DFT results

HSE06 predicts that tetragonal ordered Ga<sub>0.5</sub>Al<sub>0.5</sub>Sb [I-42d] has a calculated band gap of 1.40 eV.
r2SCAN predicts that the (101) surface of tetragonal ordered Hf<sub>0.8</sub>Zr<sub>0.2</sub>Co [P4/mmm] (slab thickness = 9.2 Å) has a calculated band gap of 0.00 eV.
PBEsol predicts that the (001) surface of orthorhombic Fe<sub>6</sub>CoPd<sub>5</sub> [Immm] (slab thickness = 5.6 Å) has a calculated band gap of 0.00 eV.
AM05 gives hexagonal CoCu<sub>3</sub> [P-6m2] a calculated band gap of 0.00 eV.
PBEsol+D3(BJ) predicts that orthorhombic CaO<sub>2</sub> [Pna2<sub>1</sub>] has a calculated band gap of 3.55 eV.
HISS+SOC predicts that the (010) surface of monoclinic Pb<sub>3</sub>Zn<sub>2</sub>S<sub>2</sub>Te<sub>3</sub> [Cm] (slab thickness = 4.1 Å) has a calculated band gap of 1.88 eV.
HSE06 gives the (11-20) surface of PdNiCuIn2 [P3m1] (8.6 Å film) a calculated band gap of 0.00 eV.
r2SCAN predicts that the (110) surface of CaLaAuZn [F-43m] (10.3 Å film) has a calculated band gap of 0.00 eV.
HSE06 gives monoclinic Ba<sub>4</sub>AuPSeS [Pm] a calculated band gap of 0.90 eV.
HSE06 predicts that the (001) surface of orthorhombic BaMgO<sub>2</sub> [Pnma] (slab thickness = 18.0 Å) has a calculated band gap of 4.26 eV.
PBEsol predicts that Ba3Rh [Cmcm] has a calculated band gap of 0.00 eV.
HSE06 gives Ca2ZnNSb [P4/mmm] a calculated band gap of 0.00 eV.
HSE06 gives a (100) thin film of MoB (around 8 angstroms thick, outermost molybdenum swapped out for tungsten) a calculated band gap of 0.00 eV.
HISS predicts that the (11-20) surface of trigonal RuNi [P3m1] (slab thickness = 7.9 Å) has a calculated band gap of 0.00 eV.
HSE12s gives tetragonal Sc<sub>3</sub>Au<sub>2</sub>Cu [P4/mmm] a calculated band gap of 0.00 eV.
r2SCAN predicts that the (100) surface of tetragonal Tl<sub>2</sub>ZnF<sub>4</sub> [I4/mmm] (slab thickness = 6.2 Å) has a calculated band gap of 3.36 eV.
LDA predicts that trigonal NiCu<sub>2</sub> [P-3m1] has a calculated band gap of 0.00 eV.
PBEsol predicts that the (101) surface of SrRh2Sn2 [I4/mmm] (8.2 Å film) has a calculated band gap of 0.00 eV.
r2SCAN gives the (11-20) surface of Cr3N [P6322] (9.2 Å film) a calculated band gap of 0.00 eV.
PBEsol gives the (100) surface of Cs2PdHgCl6 [I4/mmm] (14.8 Å film) a calculated band gap of 1.05 eV.
N12 predicts that La2Ir2RuNi [C2/m] has a calculated band gap of 0.00 eV.
sX-LDA predicts that the (11-20) surface of PbCdSnS3 [P3m1] (6.0 Å film) has a calculated band gap of 0.76 eV.
HSE06 gives a 2D sheet of monoclinic CrClBr<sub>2</sub> [C2/m] (2L) a calculated band gap of 3.12 eV.
GAM predicts that the (100) surface of tetragonal AgZnPS<sub>4</sub> [I-4] (slab thickness = 8.5 Å) has a calculated band gap of 2.68 eV. Experimentally, bulk AgZnPS4 (phase not stated) has a band gap of 2.76 eV.
HSEsol predicts that the (110) surface of tetragonal Ag<sub>3</sub>CuAl<sub>2</sub> [P4mm] (slab thickness = 10.7 Å) has a calculated band gap of 0.00 eV.
HSE06 predicts that the (100) surface of PbTe2 [I4/mcm] (6.9 Å film) (remark: doubtful) has a calculated band gap of 0.20 eV.
r2SCAN gives the (100) surface of TiTaNbMo6 [Fmm2] (9.1 Å film) a calculated band gap of 0.00 eV.
HSE12 predicts that orthorhombic CrCoB [Fmmm] has a calculated band gap of 0.00 eV.
BEEF-vdW gives the (110) surface of Ti2Ga3 [P4/m] (4.4 Å film) a calculated band gap of 0.00 eV.
r2SCAN predicts that cubic PbZrF<sub>6</sub> [Fm-3m] has a calculated band gap of 5.93 eV.
BLYP predicts that L21 NbCo<sub>2</sub>Ga has a calculated band gap of 0.00 eV.
PBEsol predicts that monoclinic ordered Ga<sub>0.75</sub>Al<sub>0.25</sub>N [Cm] has a calculated band gap of 2.39 eV. Experiment gives Ga0.75Al0.25N (alloy, P63mc) a band gap of 3.95 eV (film, 106 nm, 300 K, spectroscopic ellipsometry).